DFT results

In6NP2As3 (P3m1); MACE-MPA-0 (machine-learned potential) (remark: without LO-TO splitting); highest-frequency Γ mode without LO–TO splitting 514 cm^-1
SnSiO4 (P2); rigid-ion Morse (force field) (remark: without LO-TO splitting); highest-frequency Γ mode without LO–TO splitting 994 cm^-1
AgAl (No. 166); DFT-PBEsol (remark: without LO-TO splitting); highest-frequency Γ mode without LO–TO splitting 260 cm^-1
vacancy-ordered double perovskite Cs2SnI6; DFT-PBE (remark: without LO-TO splitting); highest-frequency Γ mode without LO–TO splitting 151 cm^-1
Cd2SSe (Pmn21); DFT (r2SCAN) (remark: without LO-TO splitting); highest-frequency Γ mode without LO–TO splitting 281 cm^-1
ScInAlN3 (P3m1), +1% biaxial strain in the (0001) plane; DFT-PBEsol (remark: without LO-TO splitting); highest-frequency Γ mode without LO–TO splitting 649 cm^-1
h-MgO (P63/mmc); SCAN (remark: without LO-TO splitting); highest-frequency Γ mode without LO–TO splitting 557 cm^-1; vs measured: MgO (rocksalt, Fm-3m): highest zone-centre phonon = 396 cm⁻¹ (single crystal, 300 K, infrared spectroscopic ellipsometry)
NiCuAl2 (No. 123), ε_biax = +1.2% in the (001) plane; DFT-PBEsol (remark: without LO-TO splitting); highest-frequency Γ mode without LO–TO splitting 369 cm^-1
AlN, (11-20) in-plane biaxial strain of +2.4%, no out-of-plane cell relaxation; DFT-PBEsol (remark: without LO-TO splitting); highest-frequency Γ mode without LO–TO splitting 677 cm^-1; vs measured: AlN (F-43m): highest zone-centre phonon = 646 cm⁻¹ (film, infrared spectroscopic ellipsometry)
MnZrO3 (No. 161); rigid-ion Morse (force field) (remark: without LO-TO splitting); highest-frequency Γ mode without LO–TO splitting 872 cm^-1
Mn2CoNiSb2 (No. 160); MACE-MPA-0 (machine-learned potential) (remark: without LO-TO splitting); highest-frequency Γ mode without LO–TO splitting 223 cm^-1
Al6PAs2Sb3 (No. 156), ε_biax = +1.5% in the (0001) plane; PET-OMat-S (machine-learned potential) (remark: without LO-TO splitting); highest-frequency Γ mode without LO–TO splitting 414 cm^-1
alpha-PbO2-type GeO2; DFT-PBEsol (remark: without LO-TO splitting); highest-frequency Γ mode without LO–TO splitting 784 cm^-1; vs measured: GeO2 (rutile-type, P42/mnm): highest zone-centre phonon = 873 cm⁻¹ (300 K, micro-Raman spectroscopy)
Na2FeO4 (Cmcm), -1.6% biaxial strain in the (001) plane; PET-OMat-S (machine-learned potential) (remark: without LO-TO splitting); highest-frequency Γ mode without LO–TO splitting 866 cm^-1
Zn2SeTe (No. 160); CHGNet 0.3.0 (machine-learned potential) (remark: without LO-TO splitting); highest-frequency Γ mode without LO–TO splitting 166 cm^-1
HfSe (No. 187), same cell size and shape as HfS; SevenNet-0 (machine-learned potential) (remark: without LO-TO splitting); highest-frequency Γ mode without LO–TO splitting 238 cm^-1